Simulation summary

We ran r²SCAN+D3(BJ) on a Te-on-Se substitution (site 2 of 6) in TaZrHfSe6 [P3m1] (1 in 24) and found that its substitution energy is 1.00 eV.

We ran PET-MAD-S 1.6 (machine-learned potential) on CaC2N2S2 [C2/c] and found that its volume is 17.2 Å³ per atom. When CaC2N2S2 (C2/c) is measured, the volume is 17.37 Å³/atom (diffraction).